First-principles data

With PET-OMat-S (machine-learned potential), we obtain for a (0001) slab of heazlewoodite (trinickel disulphide) (4.7 Å thick film) a specific surface energy of 1.16 J/m².
Experiment gives Ge3N4 (phase not stated) a formation enthalpy of -61.9 kJ/mol (298 K). With PET-OMAD-S (machine-learned potential), we obtain for phenacite-type trigermanium tetranitride a ΔH_f of -0.20 eV atom⁻¹.
With GGA-PBEsol, we obtain for CoNi2Al3 in P-3m1 a lattice parameter a of 4.031 Å and a c-axis lattice parameter of 4.942 Å.
With GGA-PBE, we obtain for MgZnSi2O6 in R3 (remark: doubtful) a hole effective mass (harmonic mean over directions) of 2.456 m_e.
Calculations on D019 WIr3(0001) (6.6 Å thick film) with r2SCAN meta-GGA yield a specific surface energy of 2.73 J/m².
Calculations on magnesium metasilicate(100) in C2/m (5.2 Å thick film) with GGA-PBE yield an average nearest-neighbor distance of 1.781 Å, a vertical distance between the film's topmost and bottommost nuclei of 3.947 Å and a shortest interatomic contact of 1.640 Å.
Calculations on marcasite-type ruthenium diantimonide(010) (16.7 Å thick film) with r2SCAN meta-GGA (remark: doubtful: it includes the strain energy of another functional's geometry) yield a specific surface energy of 1.20 J/m².
With AM05, we obtain for a neutral aluminum vacancy (site 4 of 4) in InAl2N3 in P3m1 (supercell of 48 atoms) (remark: doubtful: the moment doesn't fit the electron count, so bands are partly filled on this k-mesh) a net spin magnetisation per cell of 2.05 Bohr magnetons and a largest local magnetic moment (spin contribution) of 0.499 Bohr magnetons.
With rSCAN, we obtain for AlBN2(11-20) in R3m (8.6 Å thick film) (remark: doubtful: it includes the strain energy of another functional's geometry) a specific surface energy of 1.32 J/m².
With r2SCAN meta-GGA, we obtain for substitutional bismuth on the silicon site (site 3 of 3) in Pt2Pd2GeSi3 in Pm (with 8.33% bismuth and -1.6% equibiaxial strain parallel to (001) in the ordered crystal's frame) a DOS within ~0.4 eV of E_F of 0.303 states/eV per atom.
With PBE+D3(BJ), we obtain for a nanosheet of Hg2PBr in R3m (layer count 3) a DOS within ~0.2 eV of E_F of 0.123 states/eV per atom.
Calculations on substitutional indium on the gallium site in gallium monosulfide in R-3m (1 in every 14 substituted) with PBE+D3(BJ) yield a substitution energy of 0.34 eV.
Calculations on In2Ga2As3Sb in Cm with GGA-PBEsol (remark: without LO-TO splitting) yield a highest phonon wavenumber at q = 0 (without LO–TO splitting) of 256 cm^-1.
Measurements on bulk Au (Fm-3m) find a band gap of 0 eV (a metal, no gap). With PW91, we obtain for bcc gold(110) (7.0 Å thick film) a calculated band gap E_g of 0.00 eV.
With GGA-PBEsol, we obtain for HfMoAs2(010) in Imm2 (3.5 Å thick film) a specific surface energy of 1.80 J/m².
Calculations on substitutional tin on the hafnium site in rock-salt hafnium(III) nitride in Fm-3m (doped with 25% tin) with r2SCAN+SOC (remark: doubtful) yield a DOS within ~0.4 eV of E_F of 0.335 states/eV per atom.